[PBEsol+DMFT] CdCoOS (space group P4/nmm, no. 129): largest lasting moment of a d shell in the paramagnet = 2.739 μB, largest instantaneous moment of a d shell = 2.786 μB
[AM05] YCu2Si2 (space group I4/mmm, no. 139), at 16 GPa: density of states within about 0.2 eV of the Fermi level = 0.221 states/eV per atom
[HISS] manganese aluminum boride MAB phase (space group Cmmm, no. 65), +2% uniaxial strain along [001] (remark: doubtful: the cells may be in different spin or electronic states, so their differences needn't come from the stated change): volume = 9.8 Å³/atom [experiment: unstrained Mn2AlB2 (Cmmm): volume 9.35 Å³/atom (diffraction)]
[DFT-LDA] InTe (space group Fm-3m), -2% uniaxial strain along [110]: density of states within about 0.2 eV of the Fermi level = 0.433 states/eV per atom, mean Fermi velocity = 10.64 10⁵ m/s, energy relative to the unstrained cell = 1.931 meV/atom, uniaxial stress, positive in tension = -1.089 GPa
[DFT (r2SCAN)] MgCdRh8Zn4Si2 (space group I4/mmm, no. 139): elastic constant C33 = 263.5 GPa, elastic constant C44 = 102.4 GPa, Poisson's ratio (Hill average) = 0.298, longitudinal speed of sound in a polycrystal = 5.648 km/s, transverse speed of sound in a polycrystal = 3.028 km/s, elastic Debye temperature = 422.1 K
[BLYP+D3(BJ)] CdZnTe2 (space group Pna21, no. 33), -1.2% uniaxial strain along [001]: hole mass (harmonic mean over directions) = 0.182 m_e
[HSE06+D3] AlIn3Br12 (space group C2, no. 5), +0.8% biaxial strain in the (100) plane: volume = 32.0 Å³/atom
[DFT (PBEsol)] CdZn3Se4 (space group I-42m, no. 121): shear modulus (Hill average) = 24.47 GPa, Young's modulus (Hill average) = 64.85 GPa, elastic constant C11 = 82.22 GPa, elastic constant C12 = 52.02 GPa, elastic constant C13 = 51.77 GPa
[SevenNet-l3i5+D3(BJ) (machine-learned potential)] K2Na3Br5 (space group C2/m, no. 12): shear modulus (Hill average) = 9.46 GPa, Young's modulus (Hill average) = 24.31 GPa, Poisson's ratio (Hill average) = 0.285, longitudinal speed of sound in a polycrystal = 3.229 km/s, transverse speed of sound in a polycrystal = 1.770 km/s, elastic Debye temperature = 188.9 K
[MACE-MPA-0 (machine-learned potential)] Ta5Nb5Mn2 (space group Pmmm, no. 47): formation energy = -0.03 eV/atom
[rev-vdW-DF2] PdTeO3 (space group P21/m, no. 11), +1% biaxial strain in the (001) plane: median energy of the optical transitions = 4.319 eV, energy relative to the unstrained cell = 0.262 meV/atom, mean in-plane stress, positive in tension = 0.442 GPa
[DFT (PBEsol)] V2Ni12Si7 (space group P-3, no. 147): formation energy = -0.53 eV/atom